DFT results

Q: What does PBEsol+DMFT give for cubic intermetallic LiNbRhTl (F-43m, no. 216)?
A: The largest lasting magnetic moment of any d shell in the paramagnetic regime is 0.000 μ_B and the instantaneous d-shell moment (maximum over sites) is 1.772 μ_B.

Q: What does HISS give for orthorhombic LaAlSe2 (lanthanum aluminum selenide) (Pmn21, no. 31)?
A: The calculated min. direct gap is 2.141 eV, the hole conductivity effective mass (directional harmonic mean) is 0.461 m₀, the Hill shear modulus is 40.71 GPa, the Young's modulus (Voigt–Reuss–Hill average) is 97.25 GPa, the ν_VRH is 0.194 and the longitudinal acoustic velocity (polycrystalline average) is 4.404 km s⁻¹.

Q: What does MN12-SX give for TaVSi2P2 (P4mm)?
A: The calculated Eg is 0.00 eV.

Q: What does PET-OMat-S (machine-learned potential) give for orthorhombic Nb2V2CN3 (Pmm2, no. 25) (remark: without LO-TO splitting)?
A: The highest-frequency Γ mode without LO–TO splitting is 630 cm⁻¹.

Q: What does PET-OMAD-S (machine-learned potential) give for tetragonal CsLi2Cl3 (cesium lithium chloride) (P-4m2, no. 115)?
A: The volume per atom is 24.5 Å3/atom.

Q: What does r²SCAN give for orthorhombic Rb3Cu2I5 (rubidium copper iodide) (Immm, no. 71)?
A: The effective mass of electrons is 0.40 m₀.

Task: estimate the HSE06+D3 result for rhombohedral LaFClI (R3m, no. 160) (-0.75% equibiaxial strain in (0001)).
Answer: calculated Eg 4.14 eV

Task: estimate the PBEsol result for orthorhombic intermetallic RuAl5 (Pmmm, no. 47).
Answer: electronic density of states near the Fermi level (within about 0.2 eV) 0.404 states/eV per atom

Q: What does PBEsol give for hexagonal V2CSb (P63/mmc, no. 194)?
A: The formation enthalpy is -0.38 eV atom⁻¹.

Q: What does PET-OMat-S (machine-learned potential) give for tetragonal GaInAsP (P-4m2, no. 115) (-1.5% [001] uniaxial strain)?
A: The volume per atom is 24.9 Å3/atom.

Task: estimate the PBEsol result for orthorhombic MgTa2O6 (magnesium tantalum oxide) (Amm2, no. 38).
Answer: Debye temperature from elastic constants 236.7 K

Q: What does PBEsol give for LiZn2GaSe4 (I-42m)?
A: The lowest optical phonon frequency at Γ (imaginary shown as negative) is 67.62 cm⁻¹, the average electronic part of the relative permittivity is 6.722 and the orientationally averaged refractive index in the long-wavelength limit is 2.593.

Q: What does PBEsol give for Cu2CdPbS2Se2 (C2)?
A: The formation enthalpy is -0.30 eV atom⁻¹.

Task: estimate the r²SCAN result for monoclinic Li2PtO3 (lithium platinum oxide) (C2/m, no. 12) (+2.25% [100] uniaxial strain).
Answer: longest Pt bond length in the first coordination shell 2.038 Å and mean transverse normal strain -0.644 %

Task: estimate the optB88-vdW result for MgLaGe2 (P4/mmm) (on the lattice of MgLaSn2) (remark: without LO-TO splitting).
Answer: highest-frequency Γ mode without LO–TO splitting 171 cm⁻¹

Task: estimate the r²SCAN result for CuAu-ordered AlCuSe2 (P-4m2, no. 115).
Answer: volume per atom 21.6 Å3/atom
Measurements on AlCuSe2 (I-42d) find a volume of 21.54 Å³/atom (diffraction).